DFT results

With Boltzmann equation in r²SCAN+rVV10, we obtain for Be2MnTe3 in Imm2 (temperature: 300) (remark: without scattering by spins) a mean lattice thermal conductivity in r2SCAN with dispersion forces at 300 K of 15.4 W/(m K), a lattice thermal conductivity in its worst direction at 300 K by the Boltzmann equation in r2SCAN of 13.50 W/(m K) and a ratio of the best direction's lattice thermal conductivity to the worst's at 300 K by the Boltzmann equation in r2SCAN of 1.32.
With at 0 K, r²SCAN, we obtain for monoclinic In₂Te₃Se₂ in Cc a largest clamped Pockels coefficient r of 12.39 pm/V, a largest clamped n³r of 331.9 pm/V and a largest clamped n³r over the permittivity along the field of 18.94 pm/V.
With r²SCAN, at 300 K with vibrations, we obtain for cubic DyMg in Pm3̄m a volume at 300 K with vibrations by r2SCAN of 27.52 Å³ per atom. In the lab, it shows a volume of 27.13 Å³/atom (diffraction).
With r2SCAN, we obtain for tetragonal BaSnGeSbAs in P4₂ (temperature: 300) a lattice thermal conductivity in its best direction at 300 K by the Boltzmann equation in r2SCAN of 0.47 W/(m K), a mean lattice thermal conductivity with one isotope of each element at 300 K by the Boltzmann equation in r2SCAN of 0.46 W/(m K), a share of the heat-carrying phonons' scattering that is by four-phonon collisions at 300 K by the Boltzmann equation in r2SCAN of 22.1 %, a free path beyond which half of the heat is carried at 300 K by the Boltzmann equation in r2SCAN of 15.3 nm, a lattice thermal conductivity along a at 300 K by the Boltzmann equation in r2SCAN of 0.47 W/(m K) and a lattice thermal conductivity along b at 300 K by the Boltzmann equation in r2SCAN of 0.47 W/(m K).
With HSE06, we obtain for La2(SeO3)3 in Pnma a calculated band gap of 5.05 eV.
Calculations on rhombohedral Ca₂Cu₃Zn₁₄ in R3̄m with r2SCAN yield a density of 6.80 g/cm³, an energy above competing phases of -4 meV/atom, a cohesive energy of 2.15 eV/atom and a states at Fermi level of 0.31 per eV per atom.
Calculations on orthorhombic NbTeS₄ in Cmc2₁ with r2SCAN yield a width of the hyperbolic range of photon energy of 0.36 eV, a chroma C* of 4, a lightness L* of 66, a redness a* of 3, a yellowness b* of 3 and a least plasma energy over polarisations of 1.05 eV.
With AMSET without the carriers' screening of phonons (r²SCAN's bands fitted to HSE06's, with spin-orbit coupling), we obtain for Sb2Te2S in R3m (temperature: 300, bands: hse06, carriers: holes, doping: 19) a Seebeck coefficient with 10¹⁹ holes per cm³ at 300 K by AMSET of 224 μV/K, a peak power factor with holes at 300 K by AMSET of 10.2 μW/(cm K²), a peak power factor with holes at 300 K by AMSET along the best axis of 13.2 μW/(cm K²), a ratio of the best axis's peak power factor with holes at 300 K by AMSET to the worst axis's at that doping of 3.3 and a peak figure of merit with holes at 300 K for an assumed lattice of 0.23.
With r2SCAN, we obtain for the (101) surface of Sc4Tc2AlSi in P4/mmm a surface energy of 1.78 J/m².
Calculations on rhombohedral FeGaRh₂O₆ in R3 with r²SCAN+U yield a calculated least direct gap of 1.36 eV.
With HSE06, we obtain for Ba3Ru2O10 in P-1 a calculated least direct gap of 1.70 eV.
With an independent-particle absorption spectrum (r²SCAN, shifted to G0W0's gap), we obtain for monoclinic ZrO₂ in P2₁/c a calculated height of the onset of absorption above the band gap of 0.06 eV, a birefringence at 230 nm of 0.178 and a refractive index at 230 nm of 2.46. Experiment gives it a size of the birefringence of 0.07 (baddeleyite, single crystal, at 589 nm) and a refractive index of 2.19 (baddeleyite, at 589 nm).
Calculations on hexagonal Zr₂TiO₃ in P6̄2m with r²SCAN+U, with independent particles yield a film's extinction coefficient k at 365 nm of 2.59 and a film's refractive index n at 365 nm of 1.96.
Calculations on hexagonal ScZr₂ in P6/mmm (spin-orbit: if heavy) with anisotropic Eliashberg theory in r²SCAN yield a superconducting temperature by anisotropic Eliashberg theory in r2SCAN, with any correction for spin-orbit coupling of 9.2 K.
Calculations on tetragonal ZnH₂ in P4₂/mnm (temperature: 300, bands: hse06, carriers: electrons, doping: 19) with strained cells' levels (r²SCAN, without spin-orbit coupling) yield an electrons' deformation potential of 4.6 eV.
With r2SCAN, we obtain for CoV2Se4 in C2/m a density of 5.98 g/cm³, an energy above competing phases of 19 meV/atom and a cohesive energy of 4.25 eV/atom.
Calculations on GaP with r²SCANh yield a calculated least direct gap of 2.93 eV, a calculated band gap with spin-orbit coupling of 2.29 eV, a density of 4.14 g/cm³ and an energy above competing phases of -486 meV/atom. In experiments on it, the smallest direct gap is 2.76 eV (E0 transition), the band gap is 2.2 eV and the density is 4.13 g/cm³ (zincblende, 300 K).
With Slack's formula on r²SCAN's elastic constants, we obtain for monoclinic BeAl₂HfN₄ in Pc a lattice thermal conductivity at 300 K by Slack's formula of 8.4 W/(m K).
Calculations on Be2GeB2O7 in Imm2 with r2SCAN yield an energy of formation of -2.43 eV per atom.
Calculations on orthorhombic YPdSi₂ in Cmcm with r²SCAN+rVV10 yield a density of 5.90 g/cm³, an energy above competing phases of 31 meV/atom, a cohesive energy of 5.48 eV/atom and a states at Fermi level of 0.44 per eV per atom.
Calculations on CaSi4(CN2)3N4 in P2 with PBE0 (remark: without LO-TO splitting) yield a top optical phonon of 2473 cm⁻¹.
With r2SCAN, we obtain for monoclinic ThBeAs₂ in P2₁/c a bulk modulus of 69 GPa.
Calculations on zincblende TcN with r²SCAN+rVV10 yield an energy of formation of -0.04 eV per atom.
With r2SCAN, we obtain for tetragonal Be₄SiAs₂Se₃ in I4̄m2 (temperature: 300) a lattice thermal conductivity in its best direction at 300 K by the Boltzmann equation in r2SCAN of 86.70 W/(m K), a mean lattice thermal conductivity with one isotope of each element at 300 K by the Boltzmann equation in r2SCAN of 115.27 W/(m K), a share of the heat-carrying phonons' scattering that is by four-phonon collisions at 300 K by the Boltzmann equation in r2SCAN of 8.2 %, a free path beyond which half of the heat is carried at 300 K by the Boltzmann equation in r2SCAN of 139.2 nm, a lattice thermal conductivity along a at 300 K by the Boltzmann equation in r2SCAN of 86.70 W/(m K) and a lattice thermal conductivity along b at 300 K by the Boltzmann equation in r2SCAN of 86.70 W/(m K).
Calculations on monoclinic ScOF with r2SCAN yield a bulk modulus of 156 GPa.
Calculations on orthorhombic Ta₂MoO₈ in Cmm2 with HSE06, on the structure from r²SCAN+rVV10, of the electrons alone, at long wavelengths yield a birefringence in HSE06 of 0.159 and a refractive index in HSE06 of 2.352.
Calculations on cubic TaVMo₂ in Fm3̄m (spin-orbit: if heavy) with the bands' velocities (r²SCAN, with PBEsol's spin-orbit correction) yield a plasma energy in r2SCAN, with any correction for spin-orbit coupling of 7.57 eV.
With r2SCAN, we obtain for tetragonal AcHO in P4/nmm a bulk modulus of 60 GPa.
Calculations on TiTaIrPtGe2 in R3m with r2SCAN yield a lattice thermal conductivity along a at 300 K by the Boltzmann equation in r2SCAN of 23.12 W/(m K), a lattice thermal conductivity along b at 300 K by the Boltzmann equation in r2SCAN of 23.12 W/(m K), a lattice thermal conductivity along c at 300 K by the Boltzmann equation in r2SCAN of 20.34 W/(m K), a free path beyond which half of the heat is carried at 300 K by the Boltzmann equation in r2SCAN of 90.4 nm, a mean lattice thermal conductivity with one isotope of each element at 300 K by the Boltzmann equation in r2SCAN of 22.70 W/(m K) and a share of the heat-carrying phonons' scattering that is by four-phonon collisions at 300 K by the Boltzmann equation in r2SCAN of 2.7 %.
With r²SCAN+rVV10, we obtain for LaB in R-3m a net moment of 0.00 μB per atom.
With r2SCAN, we obtain for rhombohedral Na₅LiAl₂F₁₂ in R3 a net moment of 0.00 μB per atom.
With r2SCAN, we obtain for monoclinic ZnGaGeN₃ in P2₁ (temperature: 300) a lattice thermal conductivity along c at 300 K by the Boltzmann equation in r2SCAN of 74.59 W/(m K).